Computed values

Calculations on SnPb₂I₆ [P3m1] (+3% biaxial strain in the (0001) plane) with PBE0@PBE yield a calculated E_g^dir of 3.290 eV.
Calculations on SiO2 [P6222] (+1.6% biaxial strain in the (11-20) plane) with revPBE yield a calculated E_g^dir of 5.771 eV. As measured, unstrained SiO2 (P42/mnm) has an optical gap of 8.75 eV (single crystal, 290 K, optical absorption threshold).
Calculations on CuAsSe2 [R3m] with r²SCAN yield a calculated E_g^dir of 0.748 eV.
Calculations on La2ScAlO6 [P4/mmm] with GGA-PBEsol yield a calculated E_g^dir of 2.820 eV.
Calculations on cubic perovskite strontium titanate (-1.5% biaxial strain in the (001) plane) with GGA-PBE yield a calculated E_g^dir of 2.182 eV. Experiment gives unstrained SrTiO3 (cubic perovskite, Pm-3m) a smallest direct gap of 3.77 eV (single crystal, 300 K, spectroscopic ellipsometry).
With WC, we obtain for yttrium orthoaluminate [I4/mcm] a calculated E_g^dir of 3.629 eV.
With AM05, we obtain for W₄S₃Se₅ [P3m1] (+1.5% uniaxial strain along [0001]) a calculated E_g^dir of 0.968 eV.
With PBE0@PBE, we obtain for CsTlPb2F6 [R3] (+1% biaxial strain in the (0001) plane, other dimensions held) a calculated E_g^dir of 5.892 eV.
Calculations on hafnium tetrachloride [P2/c] with LDA yield a calculated E_g^dir of 3.790 eV.
With GW (G0W0 from LDA), we obtain for cubic BaTiO3 [Pm-3m] (-1.5% biaxial strain in the (001) plane) a calculated E_g^dir of 3.289 eV. In experiments on unstrained BaTiO3 (Pm-3m), the band gap is 3.41 eV (thermal gap from high-temperature equilibrium conductivity (above 600 C), conductivity minimum vs PO2).
Calculations on ZnSn2GeO4 [Cm] (+2.4% biaxial strain in the (100) plane) with HSE06@PBE yield a calculated E_g^dir of 2.517 eV.
With GW (G0W0 from PBE), we obtain for Mo₂Se₃Te [P3m1] a calculated E_g^dir of 1.479 eV. When Mo2Se3Te (alloy, P63/mmc) is measured, the optical gap is 1.42 eV (1 layer, photoluminescence peak).